Simulation summary

CsKPtCl3Br3 (space group R3m, No. 160) by HSEsol → computed band gap 2.7 eV
ordered Mg0.125Cd0.125Zn0.75O (space group Imm2, No. 44) by PBE → conduction-band effective mass 0.17 m0
PbGe3STe3 (space group Pm) by PBE → conduction-band effective mass 0.50 m0
Sn3SSeTe (11-20) surface (space group P3m1, No. 156), 8.5 Å film by PBEsol → ionization energy 4.5 eV
L12 MnPt3 (111) surface (space group Pm-3m, No. 221), 11.2 Å film by revPBE (remark: doubtful) → D(E) averaged from about 0.2 eV below to about 0.2 eV above E_F 0.883 states/eV per atom
ZrSe2 (space group P-3m1, No. 164), indium dopant on a zirconium site (In_Zr), under +1% of biaxial strain in the (0001) plane, 25% In by PBE+D3(BJ) → computed energy separation between the highest filled and lowest empty states 0.000 eV
CsBrF6 (space group R-3) by PBEsol → computed band gap 4.0 eV
ordered W0.5Mo0.5GeSi (space group Cm, No. 8) by PBE → D(E) averaged from about 0.2 eV below to about 0.2 eV above E_F 0.156 states/eV per atom, G_Hill 158.1 GPa, VRH-averaged elastic modulus E 370.1 GPa
AlGa5As4Sb2 (space group P1, No. 1) by WC (remark: doubtful: it includes the strain energy of another functional's geometry) → mixing energy relative to Al3As2Sb and Ga3As2Sb in the Imm2 structure -0.495 meV atom⁻¹
rhombohedral CrCl3 (space group R-3) by LDA (VWN)+U → largest local magnetic moment (spin contribution) 2.913 μB [experimental value: ordered moment = 2.86 μB (single crystal, for Cr, 5.5 K, single-crystal neutron diffraction)]
ordered Ge1.5Si1.5C (11-20) surface (space group P3m1, No. 156), 8.4 Å film by PBEsol → E_surf 0.6 J/m^2
NaTl-type LiZn by PBE → unit-cell edge length a 6.164 Å [experimental value: a = 6.21 Å (NaTl type)]